First-principles data

At the HSE06@PBE level, a sheet of Mo2Se3S shows a calculated minimum direct energy gap of 1.959 eV.
At the DFT-PBE level, hexagonal Co6MoNb (#187) (-2.25% uniaxial strain along [0001], other dimensions held) shows a nearest-neighbor distance averaged over all atoms of 2.467 Å, a minimum distance from Co to its nearest neighbors of 2.426 Å and a longest Co bond length in the first coordination shell of 2.707 Å.
At the PBE+D3(BJ) level, monoclinic In2SSe (#6) (-1% uniaxial strain along [100]) shows a minimum optical phonon frequency ω_min at the Γ point (imaginary modes negative) of 40.10 cm-1.
At the DFT-PBE level, Hf3Zr2C5 (R-3m) (+1% uniaxial strain along [0001]) shows a volume of 12.7 Å³ per atom.
At the B3LYP level, tetragonal Hf3O8Zr (#111) shows a calculated band gap of 6.39 eV.
At the PET-OMAD-S (machine-learned potential) level, orthorhombic AlIn2P2Sb (#44) (-0.75% biaxial strain in the (100) plane) shows a volume of 26.2 Å³ per atom.
At the DFT-PBEsol level, orthorhombic N2OSi2 (#36) (-1.2% biaxial strain in the (001) plane) shows a unit cell dimension a of 8.824 Å, a cell length b of 5.455 Å, a c-axis lattice parameter of 4.879 Å, a volumetric mass density of 2.834 g/cm3, a nearest-neighbor distance averaged over all atoms of 1.666 Å and a minimum distance from Si to its nearest neighbors of 1.628 Å. Experiment gives N2OSi2 (Cmc21) a = 8.891, b = 5.478, c = 4.83 Å (diffraction, on the paper's own axes). Experiment gives unstrained N2OSi2 (orthorhombic, Cmc21) a density of 2.81 g/cm³ (theoretical density).
According to DFT-PBEsol, InNa3O2 (Pmmm) has a volume of 17.2 Å³ per atom.
At the DFT-PBEsol level, cubic Cs4S4Se (#215) (+4.5% biaxial strain in the (111) plane) shows a volume of 38.5 Å³ per atom.
At the DFT-PBEsol level, rh-In2O3 shows a calculated band gap of 0.90 eV. Experimentally, it has an optical gap of 3.7 eV (corundum (α)).
At the DFT-r2SCAN level, monoclinic O8Ti3Zr (#10) (-2% biaxial strain in the (010) plane) shows a longest O bond length in the first coordination shell of 2.081 Å and an out-of-plane strain ε_⊥ for the (010) orientation of 1.467 %.
According to MACE-MPA-0 (machine-learned potential), La2ScInO6 (Fm-3m) (remark: without LO-TO splitting) has a top zone-centre optical mode of 779 cm-1.
At the SevenNet-0+D3(BJ) (machine-learned potential) level, monoclinic GeN4Si2 (#6) (-1.5% uniaxial strain along [100]) shows an energy relative to the unstrained structure of 1.901 meV/atom and a σ (uniaxial, tension positive) of -3.652 GPa.
At the DFT-PBEsol level, monoclinic Ag5In3O4 (#8) shows a volume of 18.5 Å³ per atom.
At the DFT-PBEsol level, InAlO3 (R3c) (on the lattice of GaAlO3) shows a minimum optical phonon frequency ω_min at the Γ point (imaginary modes negative) of 155.0 cm-1 and an average high-frequency dielectric constant of 4.029.
At the PET-OMat-S (machine-learned potential) level, Zr4Co4Sb3P (P-43m) shows a longitudinal wave velocity of the polycrystalline aggregate of 5.558 km s⁻¹, a transverse elastic wave velocity in the polycrystal of 3.272 km s⁻¹ and a Debye temperature from elastic constants of 411.6 K.